compound	space group	system	method	remark	result	experimental value
Tl2SnZn2Te4	C2/m, no. 12	-	hybrid DFT (HSE06)	-	calculated lowest direct band-gap energy E_dir 1.307 eV	-
ordered In0.5Al0.5P0.25As0.75	R3m, no. 160	-	GAM	-	calculated lowest direct band-gap energy E_dir 0.389 eV	-
Sc3InAl2N6	Pmmm, no. 47	-	DSH	-	calculated lowest direct band-gap energy E_dir 2.117 eV	-
ordered ZnS0.5Se0.5	I-42d, no. 122	-	hybrid DFT (HSE06)	-	calculated lowest direct band-gap energy E_dir 2.748 eV	-
Cs2NaLiSe2	P-4m2	-	hybrid DFT (HSE06)	-	calculated lowest direct band-gap energy E_dir 3.458 eV	-
HfS2	Pbca	-	DFT (r2SCAN)	-	calculated lowest direct band-gap energy E_dir 1.592 eV	-
lithium metagermanate (Li2GeO3)	Cc, no. 9	-	optB88-vdW	-	calculated lowest direct band-gap energy E_dir 3.194 eV	Li2GeO3 (Cmc21): optical gap 6.0 eV
ordered Sn0.25Ge0.75O	P1, no. 1	biaxial ε∥ = +2.25%, (001) plane	DD-r²SCANH	-	calculated lowest direct band-gap energy E_dir 2.850 eV	-
ordered In0.5Ga0.5P	P3m1, no. 156	-	hybrid DFT (HSE06)	-	calculated lowest direct band-gap energy E_dir 1.460 eV	In0.5Ga0.5P (alloy, F-43m): band gap 1.9 eV (298 K, direct, random alloy (disordered Ga/In))
Sc2AlN3	Immm, no. 71	6 GPa	hybrid DFT (HSE06)	-	calculated lowest direct band-gap energy E_dir 2.837 eV	-
silver hexafluorotantalate (AgTaF6)	R-3m, no. 166	-	CAM-B3LYP+SOC	-	calculated lowest direct band-gap energy E_dir 8.904 eV	-
ordered FrAuSe0.75S0.25	Imm2, no. 44	4.5 GPa	DD-RSH-CAM+SOC	-	calculated lowest direct band-gap energy E_dir 3.260 eV	-
MgLiVO4	Cmcm	at 2.5 GPa	hybrid DFT (HSE06)	-	calculated lowest direct band-gap energy E_dir 5.371 eV	MgLiVO4 (Cmcm) at ambient pressure: band gap 3.43 eV (powder, UV-Vis diffuse reflectance)
Hf2SSe3	P-1	-	hybrid DFT (HSE06)	-	calculated lowest direct band-gap energy E_dir 1.191 eV	Hf2SSe3 (alloy, P-3m1): band gap 1.35 eV (300 K, optical absorption edge)
LaInF6	Fm-3m, no. 225	biaxial ε∥ = +2%, (001) plane	vdW-DF3-opt1	-	calculated lowest direct band-gap energy E_dir 5.671 eV	-
Na2CuAs	Cmcm	+2% uniaxial strain along [001]	hybrid DFT (HSE06)	-	calculated lowest direct band-gap energy E_dir 1.317 eV; strain energy Es 1.144 meV/atom; uniaxial normal stress (compression negative) 0.844 GPa	-
ordered Sc0.25Al0.75N	Pm, no. 6	biaxial ε∥ = +1%, (100) plane	DD-RSH-CAM	-	calculated lowest direct band-gap energy E_dir 5.306 eV	-
Ba3Mg2As4	C2/m, no. 12	-	r²SCAN0	-	calculated lowest direct band-gap energy E_dir 1.114 eV	-
Cu2GeS2Te	Imm2	+2% uniaxial strain along [010], other dimensions held	HSE12s	-	calculated lowest direct band-gap energy E_dir 1.343 eV	-
BaZn2O3	Immm, no. 71	same cell size and shape as SrZn2O3	PBEsol+D3	-	calculated lowest direct band-gap energy E_dir 2.204 eV	-
cinnabar-type mercuric oxide	-	+0.8% strain applied along the [0001] axis	HSE06+D3	doubtful: two programs disagree under rVV10	calculated lowest direct band-gap energy E_dir 2.825 eV	-
Pb3Sn3S4Se2	P3m1	+1% uniaxial strain along [0001]	hybrid DFT (HSE06)	-	calculated lowest direct band-gap energy E_dir 0.488 eV	-
2H delafossite silver aluminate	-	+1% strain applied along the [0001] axis	HISS	-	calculated lowest direct band-gap energy E_dir 4.790 eV	-
MgZnCd5Te7	Cm, no. 8	3 GPa	PBEsol+D3(BJ)	-	calculated lowest direct band-gap energy E_dir 1.147 eV	-